Computed values

Q: What does r2SCAN+rVV10 give for the (101) surface of Bi24PdSb7S48 (P1) (remark: may be polar)?
A: The surface energy is 0.40 J/m².

Task: estimate the DFT-r2SCAN result for FeNiPt2 (P4/mmm).
Answer: energy of formation -0.30 eV per atom

Q: What does DFT-r2SCAN give for Ni2BeSi (Fm-3m)?
A: The shear modulus is 80 GPa and the Young's modulus is 215 GPa.

Q: What does DFT-r2SCAN give for the (10-10) surface of La3AgGeS7 (P63)?
A: The ionization potential is 5.70 eV.

Q: What does DFT-r2SCAN give for ScV2Al4 (I4/mmm)?
A: The calculated band gap is 0.00 eV.

Task: estimate the DFT-r2SCAN result for the (011) surface of Sc2Co2Al (Immm).
Answer: work function 3.38 eV

Task: estimate the DFT-r2SCAN result for Cu_i in Ni7Pt3 (Pmm2) (remark: with one Ni atom pushed out of its site, with the framework broken).
Answer: binding energy of one added Cu atom -3.04 eV

Task: estimate the r2SCAN+U result for neutral V_O in Ni2CoTi3(PO4)6 (R3).
Answer: change of the net moment by a vacancy 0.00 μB

Q: What does DFT-HSE06 give for Mg3SbN (Pm-3m)?
A: The energy of formation is -0.69 eV per atom.

Q: What does DFT-r2SCAN give for the (110) surface of NaCaTa2O6 (Cmmm) (remark: perhaps lowered by a distortion)?
A: The surface energy is 1.12 J/m².

Q: What does DFT-r2SCAN give for the (100) surface of Zr5Si2As2 (Cmce)?
A: The adsorption energy of whole NH3 in r2SCAN is -0.98 eV.

Q: What does DFT-r2SCAN give for the (310) surface of CaSO4 (I41/amd)?
A: The surface energy is 0.49 J/m².

Task: estimate the DFT-r2SCAN result for the (51-1) surface of Ni8ZnSi2 (C2/m) (non-spin-polarized).
Answer: work function 5.04 eV

Q: What does RPBE give for the (001) surface of LuMnSn2 (Pbam)?
A: The adsorption energy of H by RPBE is -0.60 eV, the adsorption energy of OH by RPBE is -2.03 eV and the adsorption energy of H less that of OH by RPBE is 1.44 eV.

Q: What does r2SCAN+rVV10 give for interstitial N in Zn3Te2Se (Cc)?
A: The binding energy of one added N atom is -3.24 eV, the volume that one added N atom takes up is 9.4 Å³ and the change of the cell's net moment with one N atom added is 1 μB.

Q: What does DFT-HSE06 give for orthorhombic perovskite lanthanum chromite?
A: The volume is 11.7 Å³ per atom.
In the lab, LaCrO3 (Pnma) shows a volume of 11.77 Å³/atom (diffraction).

Q: What does a hydrogen-like model (on r2SCAN+rVV10's band mass) give for Li_i in titanium trisulfide (P21/m) (remark: a hydrogen-like estimate)?
A: The defect's donor level, below the conduction-band bottom is 0.09 eV and the defect's deepest level, from the nearer band edge is 0.09 eV.

Q: What does r2SCAN+rVV10 give for Na2GeO3 (Cmc21)?
A: The shear modulus is 30 GPa and the Young's modulus is 78 GPa.

Q: What does DFT-HSE06 give for lithium orthotellurate (R-3)?
A: The calculated least direct gap is 5.78 eV, the calculated band gap with spin-orbit coupling is 5.51 eV, the density is 3.46 g/cm³ and the energy above competing phases is 62 meV/atom.

Task: estimate the DFT-r2SCAN result for Ta5Mo4 (I4/mmm).
Answer: shear modulus 83 GPa and Young's modulus 223 GPa

Task: estimate the r2SCANh result for calcite-type indium borate (R-3c).
Answer: calculated band gap 4.57 eV
In experiments on it, the band gap is 5.3 eV (calcite type, powder).

Q: What does RPBE give for the (100) surface of Sc3ZrO (P4/mmm) (remark: relaxed again into space group Pm-3m)?
A: The adsorption energy of N by RPBE is -3.49 eV.

Task: estimate the DFT-HSE06 result for CaHf4N6 (Cmcm).
Answer: calculated least direct gap 1.60 eV, density 9.99 g/cm³ and energy above competing phases -3 meV/atom

Task: estimate the RPBE against the same mixture relaxed again result for Nb3WSe8 (Cm) (compare: mixture).
Answer: energy in RPBE above the mixture of its competing phases 3 meV per atom

Task: estimate the DFT-HSE06 result for TaNb2O6 (P42/mnm).
Answer: calculated band gap 0.00 eV

Task: estimate the DFT-r2SCAN result for MoRu3 (P63/mmc).
Answer: bulk modulus 321 GPa

Task: estimate the r2SCAN+rVV10 result for SrPd3In2 (P6/mmm).
Answer: energy of formation -0.69 eV per atom

Task: estimate the an optimally tuned hybrid result for P4O6 (P21/m).
Answer: calculated band gap 6.78 eV

Q: What does DFT-r2SCAN give for calcium plumbate (Pbam)?
A: The calculated band gap is 1.96 eV.
In experiments on it, the band gap is 2.94 eV (orthorhombic, powder).

Q: What does DFT-r2SCAN give for Sr6Ga7O16 (I-43d)?
A: The energy of formation is -2.52 eV per atom.

Task: estimate the RPBE result for the (010) surface of Cu2ZnIn2S5 (Cm) (remark: on (010), nearest to In and S).
Answer: barrier to splitting gaseous H2 in RPBE 0.62 eV and transition-state energy for splitting H2 in RPBE 0.62 eV

Q: What does r2SCAN+rVV10 give for the (001) surface of Ag8Cd3AuGe4Te12Se4 (Cm)?
A: The surface energy is 0.42 J/m².